Simulation summary

We ran optB86b-vdW on Ni5GeAs (P4/mmm) and found that its formation energy is -0.26 eV/atom.
We ran GGA-PBEsol on ordered Sc0.5In0.25Al0.25N (Pm) (biaxial ε∥ = +1.5%, (010) plane) and found that its volume is 13.5 Å³/atom.
We ran r²SCAN on Mg2Zn4SeS4Te (P3) and found that its hole mass (harmonic mean over directions) is 0.433 m_e, its highest zone-centre vibration of the computed cell is 344.2 cm⁻¹ and its energy of mixing from Mg2Zn4S5Te and Mg2Zn4Se5Te in the P3 structure is -0.170 meV/atom.
When GaAl3P2As2 (R3m) is calculated with r²SCANh, the calculated band gap is 2.19 eV.
When AgAlTe2 (P42/m) is calculated with HSE (remark: without LO-TO splitting), the highest zone-center phonon frequency is 367 cm-1.
We ran MS1 on CsCl-type VRu (+3% biaxial strain parallel to (110), zero out-of-plane strain) and found that its calculated band gap is 0.00 eV. Measurements on unstrained VRu (CsCl type, Pm-3m) find a band gap of 0 eV (a metal, no gap).
We ran PET-OMat-S (machine-learned potential) on Ti2RhAl3 (P3m1) and found that its lowest optical phonon at the zone centre (negative if imaginary) is 38.12 cm⁻¹.
We ran GGA-PBEsol on HfGeO4 (P-421m) (remark: doubtful: two programs disagree under PBEsol) and found that its static dielectric constant is 26.5.
We ran LDA on SbTe (I4/mmm) (remark: without LO-TO splitting) and found that its highest zone-center phonon frequency is 135 cm-1.
We ran HSEsol on LiCuInAlTe4 (I-4) and found that its calculated band gap is 2.03 eV.
We ran PET-MAD-S 1.6 (machine-learned potential) on BN (F-43m) (uniaxial [001] strain of +2%) and found that its volume is 5.9 Å³/atom. In the lab, unstrained BN (F-43m) shows a volume of 5.91 Å³/atom (diffraction).
When AgAlSe2 (P3m1) is calculated with r²SCAN, the calculated band gap is 1.46 eV. As measured, AgAlSe2 (chalcopyrite, I-42d) has a band gap of 2.55 eV.
We ran GGA-PBEsol on C49 HfSi2 and found that its volume is 15.9 Å³/atom. Measurements on it find a volume of 16.23 Å³/atom (diffraction).
When Ga5P2As2Sb (R3m) (at 3 GPa) is calculated with GGA-PBEsol, the lowest optical phonon at the zone centre (negative if imaginary) is 35.94 cm⁻¹.
We ran DSH on ordered In0.25Ga0.5Al0.25As (Amm2) and found that its calculated band gap is 1.41 eV.
We ran PET-MAD-S 1.6 (machine-learned potential) on ZnAlGaSe2STe (P1) and found that its volume is 25.1 Å³/atom.
We ran HISS on Ag2HgGeSe4 (I-4) and found that its mean electron effective mass is 0.11 m_e.
We ran r²SCAN+D4 on AsSBr (P21/m) and found that its hole mass (harmonic mean over directions) is 1.162 m_e.
We ran LDA on Sc3Li2Zn (P4/mmm) and found that its volume is 18.8 Å³/atom.
We ran PBEsol+DMFT on Fe2AlGe (P4/mmm) and found that its largest lasting moment of a d shell in the paramagnet is 0.251 μB, its largest instantaneous moment of a d shell is 1.638 μB and its mass enhancement of the quasiparticles is 1.432.
When AlNbO4 (Cmmm) (-3% uniaxial strain along [100]) is calculated with DD-PBE0, the calculated smallest direct gap is 3.445 eV.
When Ta2Mo3 (Fmmm) is calculated with r²SCAN, the density is 13.07 g/cm³, the mean distance to the nearest neighbour is 2.718 Å, the lattice constant a is 3.183 Å, the lattice constant b is 4.607 Å, the lattice constant c is 22.51 Å and the mean distance from the Mo site to its 8 nearest neighbours is 2.756 Å.
When MgGa2HfO6 (R3) (uniaxial [11-20] strain of +2.4%) is calculated with HSE, the calculated band gap is 5.32 eV.
When ordered Mg0.5Zn0.5Cu (Fm-3m) (same cell size and shape as MgAg2Zn) is calculated with GGA-PBEsol, the calculated band gap is 0.00 eV.